Compound & Space group & System & Theory & Remark & Result & experiment \\
\hline
tetragonal La$_{2}$Ni$_{3}$Sb$_{4}$Zn & P$\bar{4}$m2 & +1% uniaxial deformation along [110], cell otherwise fixed & PBEsol & - & ⟨d$_{NN}$⟩ 2.703 angstrom; shortest Sb–X distance (X in the first shell) 2.487 angstrom; largest Sb–ligand distance in the first coordination shell 2.639 angstrom & - \\
orthorhombic Pb$_{3}$Si$_{3}$Sn$_{2}$ & Amm2 & biaxially strained by +0.75% in the (001) plane & HSE06 & doubtful: the k-mesh, or the interpolation on it, may be too coarse & density of electronic states g(E) within roughly 0.2 eV on either side of the Fermi level 0.084 states/eV per atom & - \\
HfMo3Se2Te6 & P3m1 & - & vdW-DF2 & - & density of electronic states g(E) within roughly 0.4 eV on either side of the Fermi level 0.267 states/eV per atom & - \\
tetragonal IrRhSc$_{3}$Sn & I4/mmm & - & PBEsol & - & formation energy per atom -0.88 eV atom⁻¹ & - \\
monoclinic Li$_{3}$NbO$_{4}$ (lithium orthoniobate) & C2/m & - & MACE-MPA-0+D3(BJ) (machine-learned potential) & - & mean atomic volume 9.4 Å3/atom & volume = 9.39 Å³/atom (20 K, diffraction) \\
bcc Ar & Im-3m & - & WC & - & average electron effective mass 0.62 mₑ & Ar (solid, Fm-3m): electron mass = 0.5 m_e (from Wannier series of Xe impurity, impurity exciton spectra) \\
Mn5Si3-type pentaniobium trisilicide & - & - & PET-MAD-S 1.6 (machine-learned potential) & - & mean atomic volume 16.2 Å3/atom & Nb5Si3 (I4/mcm): volume = 16.03 Å³/atom (diffraction) \\
Cs2UO4 & Cmmm & - & DD-r2SCANH & - & calculated minimum direct energy gap 6.016 eV & - \\
cubic BeO (beryllium oxide) & Fm$\bar{3}$m & - & optPBE-vdW & - & calculated bandgap energy 8.31 eV & BeO (P63mc): band gap = 10.59 eV (ground-state structure, not zinc-blende) \\
hexagonal VS (vanadium monosulfide) & P6$_{3}$mc & up-down-up-down spin configuration & WC & - & calculated bandgap energy 0.00 eV & - \\
trigonal AuLa$_{6}$Pt$_{2}$ & P$\bar{3}$1m & - & PBEsol+SOC & - & density of electronic states g(E) within roughly 0.2 eV on either side of the Fermi level 1.464 states/eV per atom & - \\
orthorhombic BrCl$_{3}$Fr$_{3}$K & Amm2 & - & HSE06+BSE & - & 50th-percentile optical transition energy 8.364 eV & - \\